Computed values

| compound | space group | system | method | remark | volume [Å³ per atom] | measured |
|---|---|---|---|---|---|---|
| tetragonal TiHfN2O | I4mm, tetragonal | biaxially strained by +0.8% in the (110) plane | BLYP+U | - | 16.7 | - |
| hexagonal Ba3NP | P63/mmc, hexagonal | - | DFT-HSE06 | - | 29.5 | - |
| monoclinic AlAg2 | C2/m, monoclinic | - | EAM (force field) | - | 17.0 | - |
| Ti6AgTe2 | P-62m | - | AM05 | - | 17.8 | - |
| orthorhombic ZrMo2N | Cmmm, orthorhombic | - | MACE-MPA-0 (machine-learned potential) | - | 14.6 | - |
| Lu2Pd2Si | Immm | - | DFT-r2SCAN | - | 19.1 | - |
| rhombohedral RhSrF6 | R-3, rhombohedral | - | DFT-HSE06 | doubtful: it relaxed to a cell whose proportions differ from the given one's by over 8% | 18.2 | - |
| tetragonal Rh2LaSi2N | I4/mmm, tetragonal | biaxially strained by +1.5% in the (100) plane | r2SCAN+SOC | - | 16.1 | - |
| trigonal NiAgSb2 | P-3m1, trigonal | - | DFT-r2SCAN | - | 20.6 | - |
| ZrTaIr2 | Pm | - | optB88-vdW | - | 17.6 | - |
| tetragonal ZnCdS2 | P-4m2, tetragonal | - | optPBE-vdW | - | 23.2 | - |
| cubic NbZrBa2O6 | Fm-3m, cubic | at a pressure of 6 GPa | DFT-PBEsol | - | 13.6 | - |
| orthorhombic PbCa2Te3 | Immm, orthorhombic | - | DFT-PBEsol | - | 32.1 | - |
| tetragonal PdNiCo2Zr8 | P422, tetragonal | - | DFT (LDA) | - | 17.6 | - |
| IrPtAl2 | Pmmm | - | mBEEF | - | 13.6 | - |
| trigonal InSb2 | P-3m1, trigonal | - | OFR2 | - | 28.1 | - |
| orthorhombic Mg2Sr2SiGe | Pmc21, orthorhombic | - | PBE0 | - | 25.6 | - |
| cubic In2PtLi | Fm-3m, cubic | - | PET-OMAD-S (machine-learned potential) | - | 17.3 | - |
| orthorhombic Ti3RuCN | Amm2, orthorhombic | - | PET-MAD-S 1.6 (machine-learned potential) | - | 12.1 | - |
| monoclinic Sn2Ca4TeSe5 | C2/m, monoclinic | - | DFT-PBEsol | doubtful: it relaxed to a cell whose proportions differ from the given one's by over 8% | 26.9 | - |
| tetragonal KCs2OI | P4/mmm, tetragonal | - | vdW-DF3-opt1 | - | 35.3 | - |
| Y2C electride | R-3m | +0.8% biaxial strain in the (0001) plane | DFT-r2SCAN | - | 23.5 | unstrained Y2C (R-3m): volume = 22.71 Å³/atom (diffraction) |
| NbV3Pd8 | C2/m | - | DFT-r2SCAN | - | 14.5 | - |
| tetragonal Pd4VTa3 | I4mm, tetragonal | - | DFT-r2SCAN | - | 15.9 | - |